DFT-LDA run on antiperovskite Co₄N finished: magnetic moment = 1.22 μB per atom
GGA-PBE run on CaZn₆O₇ (#44) finished: computed band gap = 0.98 eV
GGA-PBE run on Ca₃CrReSe₇ (#107) finished: magnetic moment = 0.31 μB per atom
GGA-PBE run on Ti (#191) finished: volume = 17.2 Å³ per atom; vs observed: Ti (P63/mmc): volume = 17.66 Å³/atom (diffraction)
GGA-PBE run on ordered Cd₀.₅Hg₀.₅Te (#115) finished: volume = 36.5 Å³ per atom
GGA-PBE run on Ti₃VO₈ (#115), -0.8% axial strain in the [001] direction finished: density of states within about 0.4 eV of the Fermi level = 0.244 states/eV per atom, spin polarisation near the Fermi level = 87.09 %, largest spin moment on one atom = 0.950 μB, energy relative to the unstrained cell = 0.287 meV/atom, uniaxial stress, positive in tension = -0.846 GPa
GGA-PBE run on Sr₅Sb₃O₁₂ (#2) finished: density of states within about 0.4 eV of the Fermi level = 0.096 states/eV per atom
rev-vdW-DF2 run on Bi₃SbTe₆ (#6), -2.4% axial strain in the [100] direction (remark: doubtful: the gap is so narrow that the bands may be inverted) finished: electron effective mass = 0.08 electron masses
GGA-PBEsol run on LiNiP2O7 (C2), +0.8% biaxial strain in the (100) plane finished: density of states within about 0.4 eV of the Fermi level = 0.256 states/eV per atom, spin polarisation near the Fermi level = 48.55 %, largest spin moment on one atom = 0.833 μB, energy relative to the unstrained cell = 0.917 meV/atom, mean in-plane stress, positive in tension = 1.717 GPa
PBEsol+SOC run on rock-salt LaAs (Fm-3m), -3% biaxial strain in the (001) plane, other dimensions held finished: computed band gap = 0.00 eV
GFN1-xTB (tight binding) run on bcc W finished: longitudinal speed of sound in a polycrystal = 5.163 km/s, transverse speed of sound in a polycrystal = 2.833 km/s, elastic Debye temperature = 365.1 K; vs observed: longitudinal speed of sound = 5.41 km/s, transverse speed of sound = 2963 m/s (isotropic, derived from tabulated elastic moduli), Debye temperature = 405 K
GGA-PBEsol run on TaWAl₆ (#123) finished: bulk modulus = 146 GPa